First-principles data

| crystal | space group | system | theory | remark | result | experiment |
|---|---|---|---|---|---|---|
| tetragonal Al2PSb | No. 115 | uniaxially strained by -1.2% along [100] | rev-vdW-DF2 | - | energy relative to the unstrained cell 1.183 meV/atom; uniaxial stress, positive in tension -1.245 GPa | - |
| trigonal InGaSb2 | No. 156 | - | PET-OMat-S (machine-learned potential) | - | shear modulus (Hill average) 20.94 GPa; Young's modulus (Hill average) 53.30 GPa; elastic constant C11 68.30 GPa; elastic constant C12 27.87 GPa; elastic constant C13 19.27 GPa; elastic constant C33 82.86 GPa | - |
| Al4B3P7 | Cm | - | GGA-PBE | doubtful | hole mass (harmonic mean over directions) 0.356 m_e | - |
| orthorhombic Ba2SrTi3O9 | No. 65 | uniaxially strained by -1.5% along [001] | GGA-PBE | - | mean electron mass 0.60 electron masses | - |
| orthorhombic K4BiSbO5 | No. 38 | - | PBEsol+D3 | - | volume 21.1 Å³ per atom | - |
| cubic LiOsPb2O6 | No. 225 | - | MACE-MPA-0 (machine-learned potential) | - | lowest optical phonon at the zone centre (negative if imaginary) -160.8 cm⁻¹ | - |
| MoS2 | - | 2D sheet | MACE-MPA-0 (machine-learned potential) | - | mean in-plane Young's modulus of the sheet 145.5 N/m | - |
| tetragonal Cu3Ni | No. 139 | +2% axial strain along [100] at fixed cross-section | GGA-PBEsol | - | mean Fermi velocity 5.517 10⁵ m/s; energy relative to the unstrained cell 2.843 meV/atom; uniaxial stress, positive in tension 4.438 GPa | - |
| Mo2S3Se | - | sheet, +1.5% uniaxial strain along a shortest lattice vector, other dimensions held | SCAN | doubtful | ionization potential 5.73 eV | - |
| orthorhombic CrMnO4 | No. 65 | - | PET-OMat-S (machine-learned potential) | - | volume 9.8 Å³ per atom | CrMnO4 (Cmcm): volume = 12.84 Å³/atom (298 K, diffraction) |
| AlB2N3 | Cm | at 12 GPa | rev-vdW-DF2 | - | volume 8.4 Å³ per atom | - |
| Mo2Te3S | - | 2D sheet | SevenNet-0 (machine-learned potential) | without LO-TO splitting | top optical phonon 302 cm⁻¹ | - |
| WC-type MoN | - | - | GGA-PBEsol | doubtful: it includes the strain energy of another functional's geometry | energy relative to the P63mc structure 99.91 meV/atom | - |
| TaReSi | Ima2 | +1% biaxial strain in the (100) plane | PET-MAD-S 1.6 (machine-learned potential) | - | energy relative to the unstrained cell 2.586 meV/atom; mean in-plane stress, positive in tension 2.737 GPa | - |
| orthorhombic SnSiO4 | No. 65 | uniaxially strained by +1% along [100] | DFT-LDA | - | energy relative to the unstrained cell 1.237 meV/atom; uniaxial stress, positive in tension 4.236 GPa | - |
| tetragonal PbSe | No. 139 | - | DFT-LDA | - | shear modulus (Hill average) 32.98 GPa; Young's modulus (Hill average) 83.65 GPa; Poisson's ratio (Hill average) 0.268 | PbSe (Fm-3m): Young's modulus = 64.8 GPa, Poisson's ratio = 0.27 (polycrystal, PECS sintered); PbSe (clausthalite, Fm-3m): shear modulus = 25.9 GPa |